[DFT (LDA)] MoN (space group P63/mmc), (11-20) surface, 7.0 Å film: work function = 4.5 eV [observed: MoN (phase not stated): work function = 5.33 eV (capacitor top electrode material)]
[HSEsol] BiSbTe3, neutral Te_Sb defect in a sheet, 20-atom cell (remark: doubtful: a missing or small moment may come from starting with too little spin, or none): work function = 5.1 eV
[DFT-r2SCAN] Mn2SbPSe6 (space group R3, no. 146), 2D sheet, 2 layers (remark: doubtful): work function = 5.3 eV
[DFT-r2SCAN] Cu2Ti(001) slab (space group Cmcm, no. 63), 8.7 Å film: work function = 4.6 eV
[DFT-PBE] marcasite-type iron diselenide(010) slab, 11.6 Å film (remark: doubtful): work function = 4.9 eV
[DFT-r2SCAN] Ga3Pd7(010) slab (space group C2/m, no. 12), 4.1 Å film: work function = 4.7 eV
[DFT-PBEsol] RuCuAl (space group F-43m), (110) surface, 7.9 Å film: work function = 4.6 eV
[DFT-PBE] β-CuPd(110) slab, 14.7 Å film: work function = 5.0 eV
[DFT-PBE] LiTaO3 (space group Cmcm), (010) surface, 3.8 Å film: work function = 5.4 eV
[optB88-vdW] TaNbFe4Al2 (space group R-3m), (11-20) surface, 6.3 Å film (remark: doubtful): work function = 4.4 eV
[DFT-r2SCAN] CuC2N2S2, Li substituting for Cu in a sheet, 1 in 5: work function = 6.1 eV
[RPBE] palladium(111) slab (space group Fm-3m, no. 225), 9.0 Å film: work function = 4.9 eV [observed: work function = 5.67 eV ((111) face, from a review of measurements)]
[DFT (LDA)] BiTaSe4 (space group P2/m), sheet, 2 layers (remark: doubtful): work function = 5.6 eV
[WC] WVGe2Si2(010) slab (space group Cmmm, no. 65), 16.1 Å film: work function = 4.4 eV
[AM05] ordered Hf0.5Ti0.5Te2, 2D sheet: work function = 4.8 eV
[DFT-PBEsol] WC-type vanadium(III) nitride(11-20) slab, 6.8 Å film: work function = 4.1 eV [observed: VN (Fm-3m): work function = 3.56 eV]
[DFT-PBE] NiMnTe2(10-10) slab (space group P-3m1, no. 164), 14.1 Å film: work function = 4.7 eV
[r2SCAN+rVV10] carborundum(10-10) slab (space group P63/mmc, no. 194), 12.4 Å film: work function = 6.2 eV [observed: SiC (phase not stated): work function = 3.5 eV (thermionic emission)]
[DFT (LDA)] ZnCu3(11-20) slab (space group R-3m, no. 166), 6.4 Å film: work function = 4.7 eV
[DFT (LDA)] CoPtFeMn(110) slab (space group P4mm, no. 99), 8.2 Å film: work function = 5.1 eV
[PBE+D3(BJ)] Bi2Sb4Se3Te6, Sn_Sb defect (site 1 of 2) in a sheet, 12.5% Sn: work function = 4.9 eV
[PBE+D3(BJ)] Mg2Sb3(11-20) slab (space group P-3m1, no. 164), 4.8 Å film: work function = 4.5 eV
[RPBE] WCa2N2(010) slab (space group C2/m, no. 12), 5.2 Å film: work function = 1.7 eV
[PBE+D3] SnCuAuAg(11-20) slab (space group P3m1, no. 156), 8.4 Å film: work function = 4.5 eV